| Crystal | Symmetry | System | lab value | Method | Remark | Result |
|---|---|---|---|---|---|---|
| cubic carbon (C) | No. 227 | - | bulk modulus 443 GPa (diamond) | PBE+D3(BJ) | - | bulk modulus B0 443 GPa |
| Pb2ZrTiO6 | P4mm | - | - | GGA-PBE | - | vt (polycrystal) 2.114 km s⁻¹; ΘD (elastic) 289.2 K |
| tetragonal strontium aluminum niobate (Sr₂AlNbO₆) | No. 123 | - | - | r2SCAN+rVV10 | - | calculated electronic band gap 0.80 eV |
| HfGeO4 | Pc | - | - | HSE03 | - | calculated electronic band gap 5.52 eV |
| Al₄TeSeS₂ | - | 2D sheet | - | BLYP | doubtful | ionization potential (IP) 5.44 eV |
| tetragonal Ag₃Pd₃Mn₂ | No. 107 | uniaxially strained by -0.75% along [001] | - | GGA-PBE | - | calculated electronic band gap 0.00 eV |
| rhombohedral lead metastannate (PbSnO₃) | No. 155 | - | PbSnO3 (Fd-3m): volume 15.39 Å³/atom (diffraction) | MACE-MPA-0 (machine-learned potential) | - | average volume per atom 15.4 Å³/atom |
| rhombohedral ZnSnO₂ | No. 160 | - | - | GGA-PBE | - | C11 97.91 GPa; C12 85.62 GPa; C13 40.48 GPa; C33 116.9 GPa; C44 -28.50 GPa |
| GST-124 (GeSb₂Te₄) | - | 2D sheet, strained +2% along both in-plane axes | - | WC | doubtful | conduction band minimum below the vacuum level 4.69 eV |
| trigonal ordered In₀.₅Ga₀.₅P | No. 156 | under biaxial strain of +1.6% in the (0001) plane | - | GFN1-xTB (tight binding) | - | average volume per atom 24.7 Å³/atom |
| monoclinic copper(I) chromite (CuCrO₂) | No. 12 | - | CuCrO2 (R-3m): band gap 3.2 eV | r²SCAN | - | calculated electronic band gap 1.87 eV |
| cubic trisodium bismuthide (Na₃Bi) | No. 225 | at p = 2 GPa | Na3Bi (P63/mmc): band gap 0.3 eV (film, 2 layers, 5 K, scanning tunnelling spectroscopy) | HSE06+D3(BJ) | - | calculated lowest direct bandgap 0.405 eV |
| rhombohedral AlGa₂InSb₄ | No. 160 | uniaxially strained by +1.5% along [0001] | - | r²SCAN | - | average volume per atom 30.8 Å³/atom |
| monoclinic GaNi₈K₄ | No. 12 | - | - | GGA-PBE | - | formation energy per atom 0.40 eV/atom |
| rhombohedral NaPSeTe | No. 160 | - | - | GGA-PBEsol | - | average volume per atom 23.7 Å³/atom |
| In4GaP4As | Imm2 | - | - | HSE | - | calculated electronic band gap 1.05 eV |
| Ti3VSi4 | Pmmm | - | - | PW91 | doubtful: it includes the strain energy of another functional's geometry | formation energy per atom -0.43 eV/atom |
| rhombohedral Fe₃CrO₆ | No. 146 | - | - | vdW-DF-cx | - | density of states within about 0.2 eV of the Fermi energy 0.629 states/eV per atom; electron spin polarization in an energy window around EF -7.88 %; highest spin magnetic moment among all atomic sites 3.615 μ_B |
| tetragonal ordered Hf₀.₅Zr₀.₅N | No. 123 | at p = 6 GPa | - | GGA-PBEsol | - | average volume per atom 11.3 Å³/atom |
| SnSiO4 | P2 | +0.8% biaxial strain in the (100) plane | - | HSE | - | calculated lowest direct bandgap 4.004 eV |
| orthorhombic TiHfGe₂Si₂ | No. 22 | under biaxial strain of -0.8% in the (010) plane | - | GGA-PBE | - | density of states within about 0.2 eV of the Fermi energy 0.345 states/eV per atom; energy relative to the unstrained structure 2.611 meV per atom; average in-plane stress (tensile positive) -3.071 GPa |
| trigonal ordered Sn₀.₂Si₀.₈C | No. 156 | - | - | GGA-PBEsol | - | average volume per atom 11.4 Å³/atom |
| rhombohedral sodium lutetium sulfide (NaLuS₂) | No. 166 | - | - | PBEsol+D3 | - | average electron effective mass 0.45 m_e |
| olivine lithium manganese(II) phosphate | - | - | density 3.4 g/cm³ (theoretical (crystallographic) density), a = 10.419, b = 6.088, c = 4.73 Å (150 K, four-circle X-ray diffraction, on the paper's own axes) | GGA-PBEsol | not the ground state | crystallographic density Dx 3.496 g cm⁻³; mean nearest-neighbour (NN) spacing 1.709 Å; unit-cell parameter a 10.39 Å; b-axis lattice constant 6.078 Å; cell length c 4.720 Å; avg. NN distance at the Mn site (6 neighbors) 2.181 Å |
| wurtzite indium mononitride | - | under biaxial strain of +0.5% in the (0001) plane | unstrained InN (P63mc): volume 15.39 Å³/atom (diffraction) | GFN1-xTB (tight binding) | - | average volume per atom 17.5 Å³/atom |
| orthorhombic GaInAsSb | No. 25 | under biaxial strain of -1.6% in the (100) plane | - | PET-OMat-S (machine-learned potential) | - | average volume per atom 29.2 Å³/atom |
| orthorhombic SnAg₄ | No. 68 | - | - | TPSS | - | density of states within about 0.2 eV of the Fermi energy 0.379 states/eV per atom |
| LiYHf2O6 | P4/mmm | - | - | MACE-MPA-0 (machine-learned potential) | - | lowest optical phonon frequency at Γ (imaginary shown as negative) -258.5 cm-1 |
| monoclinic Pb₂In₃ | No. 12 | - | - | GGA-PBE | - | crystallographic density Dx 8.647 g cm⁻³; mean nearest-neighbour (NN) spacing 3.388 Å; unit-cell parameter a 17.88 Å; b-axis lattice constant 4.736 Å; cell length c 3.490 Å; cell angle beta (conventional cell) 99.53 degrees |
| rhombohedral LiNaSb₂F₁₂ | No. 166 | under biaxial strain of +0.8% in the (101̄0) plane | - | PET-OMat-S (machine-learned potential) | - | average volume per atom 17.4 Å³/atom |
| hexagonal VLiNBr | No. 187 | constrained to the LiVNCl lattice | - | PBE+D3(BJ) | - | net magnetization 0.10 μ_B/atom |
| rhombohedral CdPbSSe | No. 160 | uniaxially strained by +2% along [0001] | - | GGA-PBEsol | - | energy relative to the unstrained structure 1.748 meV per atom; σ (uniaxial, tension positive) 1.183 GPa |